First-principles data

According to MACE-MPA-0 (machine-learned potential), Si3NbHf2N6 in P3m1, No. 156 has a lowest optical phonon at the zone centre (negative if imaginary) of -198.6 cm⁻¹.

According to GGA-PBEsol, Y2NiZn3 in Pmm2, No. 25 (constrained to the La2NiZn3 lattice) has a mean distance to the nearest neighbour of 2.674 Å and a mean distance from the Y site to its 12 nearest neighbours of 3.162 Å.

At the optPBE-vdW level, KBe4As3 in P4/mmm shows a volume of 17.8 Å³/atom.

At the HSE06 hybrid DFT level, CaMg5Se6 in C2/m shows a shortest distance from Se to its first shell of neighbours of 2.658 Å and a longest distance from Se to its first shell of neighbours of 2.882 Å.

At the SevenNet-0 (machine-learned potential) level, Ta2Ti2WRu3 in P4mm, No. 99 shows a bulk modulus of 195 GPa.

According to M06-SX, wolframite-type nickel molybdate (+1.6% uniaxial strain parallel to [010]) has a calculated band gap of 3.88 eV. Experimentally, unstrained NiMoO4 (P2/c) has a band gap of 1.7 eV (polycrystal, 295 K, optical reflectance edge).

According to vdW-DF-cx, CuZnAs in P63mc, No. 186 has a density of states within about 0.2 eV of the Fermi level of 0.094 states/eV per atom.

According to GGA-PBEsol, GaAlSb2 in P-4m2, No. 115 (67% unlike-species pairs, P-4m2 ordering) has a volume of 29.0 Å³/atom.

According to HSE06 hybrid DFT, Cu3AsSe4 in P-43m, No. 215 (-3% uniaxial deformation along [001], cell otherwise fixed) has a density of states within about 0.2 eV of the Fermi level of 0.151 states/eV per atom.

At the r²SCAN+D3(BJ) level, TiPt4S4Se6 in P3m1, No. 156 shows a formation energy of -0.65 eV/atom.

According to PBEsol+SOC, LaCoPb in P4/nmm, No. 129 has a magnetic moment of 0.28 μB/atom.

According to HSE06 hybrid DFT, Ru6Cu2IrCo6 in Cm, No. 8 (+1.6% uniaxial deformation along [001], cell otherwise fixed) (remark: not the ground state) has a density of states within about 0.4 eV of the Fermi level of 0.490 states/eV per atom, a spin polarisation near the Fermi level of -20.14 % and a largest spin moment on one atom of 2.345 μB.

At the GGA-PBEsol level, Mo3RuIrPt in Amm2, No. 38 (P = 4 GPa) shows a density of states within about 0.4 eV of the Fermi level of 0.765 states/eV per atom.

According to HSE06 hybrid DFT, Al5As4Sb in I-4 has a calculated band gap of 2.00 eV.

At the r²SCAN+D3(BJ) level, ZrTiTe4 in P2/m (-1% uniaxial strain along [001]) shows a longest distance from Ti to its first shell of neighbours of 2.793 Å and a mean transverse strain of 0.216 %.

According to WC, Fe2Ni9Pb in P4/mmm, No. 123 (constrained to the Fe2Ni9Ge lattice) has a density of states within about 0.4 eV of the Fermi level of 0.797 states/eV per atom, a spin polarisation near the Fermi level of -40.72 % and a largest spin moment on one atom of 2.798 μB.